Compound & Space group & Case & Method & Remark & Result & measured \\
\hline
Ag$_{3}$Pd$_{3}$CaSr$_{2}$Ba$_{3}$ & C2 & - & LDA & - & density of states within about 0.4 eV of the Fermi energy 0.511 states/eV per atom & - \\
CoAlSn intermetallic & Pnma & - & r2SCAN & - & density of states within about 0.4 eV of the Fermi energy 0.534 states/eV per atom & - \\
Ca$_{8}$Mg$_{5}$Zn intermetallic & Cmmm & under 4 GPa & r2SCAN & - & density of states within about 0.4 eV of the Fermi energy 0.713 states/eV per atom & - \\
In2PAs & P3m1 & - & HSE06 & - & density of states within about 0.4 eV of the Fermi energy 0.263 states/eV per atom & - \\
Au$_{2}$Ni$_{6}$La$_{4}$SiGe$_{7}$ & I-42m & - & SG4 & - & density of states within about 0.4 eV of the Fermi energy 0.559 states/eV per atom & - \\
Sn$_{3}$In$_{2}$S$_{3}$Te$_{3}$ & R3m & - & LDA & - & density of states within about 0.4 eV of the Fermi energy 0.279 states/eV per atom & - \\
Ti$_{4}$CoCu$_{8}$Al$_{3}$ intermetallic & P4/mmm & under 8 GPa & optB86b-vdW & - & density of states within about 0.4 eV of the Fermi energy 0.785 states/eV per atom; spin polarization near the Fermi level -11.29 %; largest local magnetic moment (spin contribution) 1.188 μB & - \\
HfTiIn$_{4}$Al$_{6}$ intermetallic & I-42m & - & v2-sregTM & - & density of states within about 0.4 eV of the Fermi energy 0.491 states/eV per atom & - \\
RhCo$_{2}$Ir$_{9}$ intermetallic & P4/mmm & - & PBEsol & doubtful & density of states within about 0.4 eV of the Fermi energy 1.273 states/eV per atom & - \\
Ag3SbO4 & C2/c & - & BEEF-vdW & - & density of states within about 0.4 eV of the Fermi energy 0.274 states/eV per atom & - \\
hafnium iron germanide HfFe$_{6}$Ge$_{6}$ & P6/mmm & (10-10) plane strained biaxially by -2.4% & AM05 & - & density of states within about 0.4 eV of the Fermi energy 0.962 states/eV per atom; spin polarization near the Fermi level -42.30 %; largest local magnetic moment (spin contribution) 1.264 μB & unstrained HfFe6Ge6 (P6/mmm): ordered moment 1.9 μB (for Fe, powder neutron diffraction at low temperature) \\
BaCa2CuSi2O8 & P-3m1 & - & BLYP & doubtful: the run may have ended in a false, metastable or unconverged electronic or spin state & density of states within about 0.4 eV of the Fermi energy 0.325 states/eV per atom; largest local magnetic moment (spin contribution) 0.000 μB & - \\
R-phase TiNi & P-3 & -1% [0001] uniaxial strain & PBEsol & - & density of states within about 0.4 eV of the Fermi energy 1.198 states/eV per atom; strain energy per atom 0.361 meV atom⁻¹; longitudinal stress in uniaxial tension (+) or compression (−) -1.000 GPa & - \\
NbPt3S3Se5 & P3m1 & +2.25% uniaxial strain along [0001] & HSE06+D3(BJ) & - & density of states within about 0.4 eV of the Fermi energy 0.231 states/eV per atom & - \\
Ta$_{3}$Co$_{7}$FeAl intermetallic & P3m1 & - & PBEsol+SOC & - & density of states within about 0.4 eV of the Fermi energy 1.348 states/eV per atom; largest local magnetic moment (spin contribution) 1.779 μB; maximum magnitude of the site-projected orbital moment 0.062 μB & - \\
Fe2S3N & C2/m & C2/m order with 50% unlike pairs & r²SCAN+rVV10 & - & density of states within about 0.4 eV of the Fermi energy 0.363 states/eV per atom; ΔE vs. Pm order 5.152 meV atom⁻¹ & - \\